DFT results

We ran B3PW91 on rock-salt KBr [Fm3̄m] and found that its calculated E_gap is 5.9 eV. Experimentally, it has a band gap of 7.4 eV.

When siderite (FeCO₃) [R3̄c] is calculated with PET-OMat-S (machine-learned potential) (remark: not the ground state), the volume per atom is 10 Å3/atom. Measurements on it find a volume of 9.75 Å³/atom (diffraction).

When IrCu₂ [P3̄m1] is calculated with WC, the volume per atom is 13 Å3/atom.

We ran PET-OMat-S (machine-learned potential) on Mo₂CoNiSi₈ [P2/m] and found that its volume per atom is 14 Å3/atom.

We ran GGA-PBEsol on Fe3Co5 [Pmm2] (remark: doubtful) and found that its density of states within about 0.2 eV of the Fermi energy is 1.702 states/eV per atom, its spin polarization near EF is 27.06 % and its maximum spin magnetic moment on a single atom is 1.519 μB.

When HfVO4 [Pc] is calculated with GGA-PBEsol, the formation energy is -3.0 eV per atom.

When InAlN₂ [P3m1] (in the unit cell of InGaN₂) is calculated with GGA-PBEsol, the min. optical phonon freq. at Γ (imag. as negative) is 69.62 cm-1.

We ran HSE06@PBE on GaAlAsSb [R3m] (-3% biaxial strain in the (0001) plane) and found that its calculated E_gap is 0.7 eV.

We ran MACE-MPA-0 (machine-learned potential) on CuAl₄ [R3̄m] (remark: without LO-TO splitting) and found that its highest Γ-point phonon frequency is 278 cm-1.

We ran PET-OMat-S (machine-learned potential) on Pd2FeNiO4 [C2/m] and found that its polycrystalline shear modulus in the Voigt-Reuss-Hill approximation is 60.65 GPa and its Young's modulus (Voigt–Reuss–Hill average) is 160.2 GPa.

When greenockite (CdS) is calculated with LDA, the polycrystalline shear modulus in the Voigt-Reuss-Hill approximation is 18.06 GPa, the Young's modulus (Voigt–Reuss–Hill average) is 49.71 GPa, the elastic stiffness c11 is 92.39 GPa, the elastic stiffness c12 is 57.70 GPa, the elastic stiffness c13 is 50.00 GPa and the elastic stiffness c33 is 103.0 GPa. In the lab, CdS (P63mc) shows a shear modulus of 15 GPa, a Young's modulus of 42 GPa, a C11 of 81 GPa (wurtzite, single crystal, isothermal, static bending and torsion), a C12 of 52.08 GPa (B4 (α-ZnS type), 300 K), a C13 of 51 GPa and a C33 of 93.79 GPa (hexagonal, single crystal).

When W₂Mo₂BP [P2₁] (+1.5% uniaxial deformation along [100]) is calculated with GGA-PBEsol, the density of states within about 0.4 eV of the Fermi energy is 0.551 states/eV per atom, the strain energy per atom is 3.377 meV atom⁻¹ and the tension-positive uniaxial stress is 5.226 GPa.

When MgGa₅P₄ [R3m] is calculated with LDA, the volume per atom is 21 Å3/atom.

When TiSF₂ [P4/mmm] (in the unit cell of HfSF₂) is calculated with r²SCAN (remark: doubtful), the elastic stiffness c11 is 115.2 GPa and the Poisson's ratio (Voigt–Reuss–Hill average) is 0.144.

When a sheet of SnVS4 is calculated with GGA-PBE, the density of states within about 0.2 eV of the Fermi energy is 0.423 states/eV per atom, the spin polarization near EF is 61.54 % and the maximum spin magnetic moment on a single atom is 0.747 μB.

When TiMoN₂ [P6̄m2] is calculated with RPBE, the volume per atom is 10 Å3/atom.

We ran GGA-PBEsol on Ti₃NbIrCu₅ [Amm2] (at p = 8 GPa) and found that its density of states within about 0.2 eV of the Fermi energy is 0.542 states/eV per atom.

We ran PET-OMAD-S (machine-learned potential) on Sn₅C₂Ge₃ [I4̄m2] and found that its volume per atom is 23 Å3/atom.

When MgCdSeTe [Pmm2] is calculated with LDA, the formation energy is -0.7 eV per atom.

When MgZnTe₂ [Cm] is calculated with PET-OMat-S (machine-learned potential), the total energy with respect to the Cm configuration with 58% unlike-atom pairs is 5.901 meV atom⁻¹.

We ran GGA-PBE on LiBiSe₂ [P4mm] and found that its mass density is 6.045 g/cc, its mean distance to the closest neighbouring atom is 2.689 Å, its unit-cell edge length a is 4.132 Å, its unit-cell parameter c is 6.015 Å and its average Bi-site bond length (5 nearest neighbors) is 2.897 Å.

When Cu₂InGaO₄ [P3̄m1] is calculated with GGA-PBEsol, the elastic stiffness c33 is 413.8 GPa, the elastic stiffness c44 is 23.29 GPa, the Poisson's ratio (Voigt–Reuss–Hill average) is 0.363, the longitudinal sound speed in the polycrystalline material is 5.676 km s⁻¹, the shear sound speed (polycrystalline) is 2.632 km s⁻¹ and the ΘD (elastic) is 382.8 K.

When fluorite-type LaH₂ [Fm3̄m] (+0.75% uniaxial deformation along [001]) is calculated with GGA-PBEsol, the volume per atom is 15 Å3/atom. Experiment gives unstrained LaH2 (Fm-3m) a volume of 15.09 Å³/atom (diffraction).

When Ag₄CuNiIn₂ [Pmm2] is calculated with GGA-PBE, the density of states within about 0.2 eV of the Fermi energy is 0.403 states/eV per atom.